DFT results

With LDA, we obtain for tetragonal Ti₂CaBaO₆ (space group P4/mmm, No. 123) (biaxially strained by -1.2% in the (110) plane) an a of 3.872 Å, a lattice parameter c of 7.647 Å, a mass density of 5.347 g/cm3, a nearest-neighbor distance averaged over all atoms of 2.064 Å, a min. Ba–1NN distance of 2.711 Å and a largest Ba–ligand distance in the first coordination shell of 2.799 Å. Calculations on monoclinic CoIr₂Ru₃ (space group C2/m, No. 12) (biaxially strained by -1% in the (100) plane) with LDA yield a mean density of states in a window of roughly ±0.2 eV centred on E_F of 1.012 states/eV per atom and a largest on-site spin moment of 0.000 Bohr magnetons. With PBEsol, we obtain for WMoO6 (space group P4cc) (+0.5% biaxial strain in the (001) plane) an a of 5.223 Å, a lattice parameter c of 7.937 Å, a mass density of 5.764 g/cm3, a nearest-neighbor distance averaged over all atoms of 1.817 Å, a min. O–1NN distance of 1.716 Å and a largest O–ligand distance in the first coordination shell of 1.903 Å. With LDA, we obtain for orthorhombic Co₃Rh (space group Cmmm, No. 65) a theoretical band gap E_g of 0.00 eV. With LDA, we obtain for cubic GaS (space group F4̄3m, No. 216) a formation energy of -0.26 eV atom⁻¹. As measured, GaS (P63/mmc) has a formation enthalpy of -46.4 kcal/mol (298 K, combustion calorimetry). Calculations on orthorhombic ZnHgCdTe₃ (space group Imm2, No. 44) (biaxially strained by -3% in the (001) plane) with CHGNet 0.3.0 (machine-learned potential) yield an E_strain of 1.793 meV per atom and an avg. in-plane stress (+ = tension) of -0.279 GPa. With HSE06@PBE, we obtain for orthorhombic NbLu₃O₇ (space group Cmcm, No. 63) (fixed La₃NbO₇ cell) a theoretical band gap E_g of 4.66 eV. When unstrained NbLu3O7 (alloy, Fm-3m) is measured, the band gap is 3.8 eV (absorption edge in optical transmission). Calculations on cubic CoSi (space group Fm3̄m, No. 225) with PBEsol yield a mass density of 5.851 g/cm3, a nearest-neighbor distance averaged over all atoms of 2.311 Å, an a of 4.623 Å and a closest interatomic contact involving cobalt of 2.311 Å. In the lab, CoSi (B20, P213) shows a density of 6.5 g/cm³. Calculations on trigonal ordered W₀.₅Mo₀.₅Al₅ (space group P312, No. 149) (biaxially strained by +2% in the (101̄0) plane) with SevenNet-l3i5 (machine-learned potential) yield an E_strain of 5.420 meV per atom and an avg. in-plane stress (+ = tension) of 2.739 GPa. Calculations on W4Se7Te (space group P3m1) (-1.2% biaxial strain in the (0001) plane) with GFN1-xTB (tight binding) yield a volume of 18.5 Å³/atom. Calculations on trigonal Cr₂NaK₃O₈ (space group P3̄m1, No. 164) (at p = 1.5 GPa) with r2SCAN yield a theoretical band gap E_g of 3.08 eV. Calculations on trigonal ordered Mg₀.₅Zn₀.₅Se (space group P3m1, No. 156) with PET-OMAD-S+D3(BJ) (machine-learned potential) (remark: without LO-TO splitting) yield a top zone-centre optical mode of 303 cm-1.